Computed values

In experiments on unstrained MgTe (phase not stated), the band gap is 3.49 eV. According to DSH, the magnesium telluride MgTe [R-3m] (ε_[11-20] = +2%, uniaxial) has a calculated E_g of 3.29 eV.

According to HSE06, the potassium copper bismuth chloride KCu2BiCl6 [R-3] has a calculated E_g of 3.46 eV.

At the evGW@r²SCAN level, GaAl4Sb2As3 [R3m] shows a calculated E_g of 1.18 eV.

According to HSE06, intermetallic Ta2Pd [P4/nmm] (under +2.25% shear between [001] and [100]) has a calculated E_g of 0.00 eV.

At the DD-RSH-CAM+SOC level, Ga4Al4TeSe7 [P3m1] (+2% uniaxial strain along [11-20], other dimensions held) shows a calculated E_g of 1.38 eV.

According to PBEsol+DMFT, IrPt2Pd [P4/mmm] (on the lattice of CoPt2Pd) has a calculated E_g of 0.00 eV.

According to HSE06, Zn2GeSeS3 [Cm] has a calculated E_g of 3.29 eV.

At the MS1 level, intermetallic Hf2PdAl3 [R-3m] shows a calculated E_g of 0.00 eV.

According to HSE06, Li2InAlSe4 [I-4] has a calculated E_g of 3.21 eV.

Experimentally, Cu2PbO2 (C2/c) has a band gap of 1.7 eV (powder, optical measurement). According to PBEsol, the copper lead oxide Cu2PbO2 [C2/c] has a calculated E_g of 0.46 eV.

At the HSE06 level, Hg2MnZnS2Se2 [P1] (ε_biax = +1.5% in the (001) plane) shows a calculated E_g of 1.30 eV.

According to r²SCAN+D3(BJ), the magnesium zinc oxide Mg2ZnO3 [Immm] has a calculated E_g of 3.72 eV.

According to DD-RSH-CAM, the cesium potassium lithium phosphide Cs3KLi2P2 [Pm] (under +3.38% shear between [001] and [010]) has a calculated E_g of 2.00 eV.

At the HSE06+D3(BJ) level, TiPt2S3Se3 [P3m1] (-4.5% biaxial strain in the (0001) plane) (remark: doubtful) shows a calculated E_g of 0.21 eV.

According to GW (G₀W₀@r²SCAN), ScSiTe3 [P-31m] has a calculated E_g of 1.59 eV.

According to HSE06, the tin iron germanide SnFe3Ge2 [P6/mmm] (ε_[11-20] = -1.5%, uniaxial) has a calculated E_g of 0.00 eV.